First-principles data

Task: estimate the DFT-r2SCAN result for W5Pb [Cmmm, #65].
Answer: volume 17 Å³/atom

Q: What does LAK give for ScMo2B6 [P6/mmm, #191]?
A: The density of states within about 0.2 eV of the Fermi level is 0.451 states/eV per atom.

Q: What does DFT-PBEsol give for Sc3ZrN4 [Cmmm, #65]?
A: The energy of formation is -2.1 eV/atom.

Q: What does DFT (LDA) give for Pb2S3 [C2/m, #12]?
A: The theoretical band gap is 0.0 eV.

Q: What does DFT-PBEsol give for AgInS2 [R-3m, #166]?
A: The volume is 19 Å³/atom.
Measurements on it find a volume of 19.76 Å³/atom (diffraction).

Q: What does HSE06+BSE give for SrSnO3 [Cmcm] (-1.6% uniaxial strain along [100])?
A: The refractive index at 589 nm with excitons is 2.035.

Q: What does TASK give for PtTiGa [P6_3/mmc, #194]?
A: The density of states within about 0.2 eV of the Fermi level is 0.871 states/eV per atom.

Q: What does MS1 give for CuPdAu7 [P312]?
A: The theoretical band gap is 0.0 eV.

Q: What does r²SCAN+SOC give for TlRhF6 [R-3, #148]?
A: The energy of formation is -1.9 eV/atom.

Task: estimate the SevenNet-l3i5 (machine-learned potential) result for TaGe [I41md] (remark: doubtful: it relaxed to a cell whose proportions differ from the given one's by over 8%).
Answer: volume 18 Å³/atom

Q: What does DFT-HSE06 give for Bi2O2Se [I4/mmm, #139] (+3% shear strain between [001] and [110])?
A: The lowest optical phonon at the zone centre (negative if imaginary) is 25.08 cm⁻¹.

Task: estimate the vdW-DF2 result for Li6AsO5I [F-43m, #216].
Answer: Poisson's ratio (Hill average) 0.237, longitudinal speed of sound in a polycrystal 5.520 km/s, transverse speed of sound in a polycrystal 3.240 km/s and elastic Debye temperature 457.7 K

Task: estimate the DFT-PBEsol result for Cu3Al [R-3m].
Answer: phonon-limited resistivity at 300 K 5 μΩ cm

Task: estimate the DFT-PBEsol result for ScZrRh2 [Fm-3m, #225] (remark: without LO-TO splitting).
Answer: top optical phonon 245 cm-1

Task: estimate the DFT-HSE06 result for ScTa2 [Fd-3m, #227].
Answer: energy of formation 0.3 eV/atom

Q: What does MACE-MPA-0 (machine-learned potential) give for Mg4PdAg [P4/mmm] (remark: doubtful: it relaxed to a cell whose proportions differ from the given one's by over 8%)?
A: The bulk modulus is 52 GPa.